Simulation summary

SiGe₇ in Pmm2 was studied in GGA-PBE, where its lattice constant a equals 4.053 Å, its lattice constant b equals 8.104 Å, its lattice constant c equals 5.720 Å, its density equals 4.742 g/cm³, its mean distance to the nearest neighbour equals 2.465 Å and its shortest distance from Si to its first shell of neighbours equals 2.439 Å.

Within PET-OMat-S (machine-learned potential), RbCsPtI6 in F-43m (remark: without LO-TO splitting) is found to have a highest zone-center phonon of 172 cm⁻¹.

Within GGA-PBE, Pb₂Mg₂SeTe₃ in Fmm2 is found to have a hole mass (harmonic mean over directions) of 0.464 m_e.

Within GGA-PBEsol, Ni₂BaAs₂O₈ in R3̄ (on the lattice of BaNi2P2O8) is found to have a magnetic moment of 0.00 μB per atom.

Within r2SCAN+D3(BJ), Ga₂In₂Se₃Te in P3m1 (-2.4% biaxial strain in the (0001) plane, other dimensions held) is found to have an energy relative to the unstrained cell of 11.26 meV/atom and a mean in-plane stress, positive in tension of -2.687 GPa.

Within r²SCAN, Cd₅S₃Se₂ in R3m (-1% biaxial strain in the (0001) plane) is found to have a volume of 26.4 Å³ per atom.

Within HSE, TiMoHf₂O₈ in Pm (remark: not the ground state) is found to have a magnetic moment of 0.17 μB per atom.

AlZnScO₄ in R3m (-3.6% biaxial strain in the (0001) plane, other dimensions held) was studied in r²SCAN, where its energy relative to the unstrained cell equals 41.95 meV/atom and its mean in-plane stress, positive in tension equals -18.82 GPa.

Within GGA-PBEsol, LaMg₄NaP₄ in P2/m is found to have a volume of 21.9 Å³ per atom.

RuIrO4 in Cmmm (-2.25% biaxial strain in the (100) plane) was studied in GGA-PBEsol, where its density of states within about 0.2 eV of the Fermi level equals 0.463 states/eV per atom, its energy relative to the unstrained cell equals 25.58 meV/atom and its mean in-plane stress, positive in tension equals -17.85 GPa.

Janus SnSSe was studied in PET-MAD-S 1.6+D3(BJ) (machine-learned potential), where its volume equals 24.4 Å³ per atom.

InGaSe3 in C2/m (on the lattice of InGaS3) was studied in GGA-PBEsol, where its mean distance to the nearest neighbour equals 2.488 Å and its mean distance from the Se site to its first shell of neighbours equals 2.524 Å.

CuMgAsBr in P4/mmm was studied in PBEsol+D3(BJ) (remark: doubtful: it includes the strain energy of another functional's geometry), where its formation energy equals -0.30 eV per atom.

Within MACE-MPA-0 (machine-learned potential), SnBi₂ZnO₆ in R3 is found to have a volume of 14.0 Å³ per atom.

ilmenite SnZnO₃ (+1.5% biaxial strain in the (0001) plane) was studied in rigid-ion Morse (force field), where its energy relative to the unstrained cell equals 5.379 meV/atom and its mean in-plane stress, positive in tension equals 5.024 GPa.

SnCrSr₂O₆ in Fm3̄m was studied in HSE, where its largest spin moment on one atom equals 2.218 μB.

SnSiO₄ in Pmn2₁ (+2.4% biaxial strain in the (001) plane) was studied in rigid-ion Morse (force field), where its energy relative to the unstrained cell equals 13.74 meV/atom and its mean in-plane stress, positive in tension equals 8.776 GPa.

Within PET-OMat-S (machine-learned potential), NbTaC in P3̄m1 (+1.5% biaxial strain in the (11-20) plane) is found to have a volume of 14.4 Å³ per atom.

Mg3P2 in P-3m1 was studied in PBE+D3, where its electron effective mass equals 0.34 electron masses.

Al₂Ga₅InSe₈ in P3m1 (-1.5% biaxial strain in the (0001) plane) was studied in PBE+D3(BJ), where its hole mass (harmonic mean over directions) equals 0.333 m_e, its energy relative to the unstrained cell equals 4.014 meV/atom and its mean in-plane stress, positive in tension equals -1.697 GPa.

Within HSE, Li2VSe2 in P-4m2 (spins alternating (001) planes) is found to have a calculated band gap of 0.00 eV.

Within LAK, Ca2PbF6 in P-3m1 (remark: doubtful: it includes the strain energy of another functional's geometry) is found to have a formation energy of -3.83 eV per atom.

Within LDA, hexagonal BN (-1.6% uniaxial strain along [11-20]) is found to have a calculated smallest direct gap of 3.459 eV. In the lab, BN (hexagonal layered, P63/mmc) shows a smallest direct gap of 6.36 eV (film, 300 K, photocurrent excitation spectroscopy).

Within PET-OMAD-S (machine-learned potential), AlInScN₃ in I4mm (remark: without LO-TO splitting) is found to have a highest zone-center phonon of 695 cm⁻¹.

Within GGA-PBE, Co₆MoTa in P4/mmm is found to have a density of states within about 0.2 eV of the Fermi level of 0.944 states/eV per atom.

Within GW (G0W0 from PBE), cubic perovskite MgRbF₃ in Pm3̄m is found to have a calculated band gap of 11.33 eV.

CuLiS₂ in Pnnm (-3% biaxial strain in the (010) plane) was studied in GGA-PBEsol, where its calculated smallest direct gap equals 0.875 eV.

PdPtFe₂ in P4/mmm (spins alternating (001) planes) was studied in GGA-PBE, where its lattice constant a equals 2.752 Å, its lattice constant c equals 7.345 Å, its density equals 12.34 g/cm³ and its mean distance to the nearest neighbour equals 2.674 Å.

Within EAM (force field), Ni₃Co₃Fe₂ in P4mm is found to have an elastic constant C44 of 107.5 GPa, a Poisson's ratio (Hill average) of 0.333, a longitudinal speed of sound in a polycrystal of 5.283 km/s, a transverse speed of sound in a polycrystal of 2.647 km/s and an elastic Debye temperature of 395.3 K.

Within PW91, antiperovskite ZnCo₃C is found to have a magnetic moment of 0.00 μB per atom.

Within GGA-PBEsol, FeHgBa₂S₄ in P4/mmm (-1% biaxial strain in the (110) plane) is found to have a strain normal to the (110) plane of 0.494 %.

CdZnMo2O8 in P2 (+0.8% biaxial strain in the (100) plane) was studied in GGA-PBEsol, where its energy relative to the unstrained cell equals 0.557 meV/atom and its mean in-plane stress, positive in tension equals 1.497 GPa.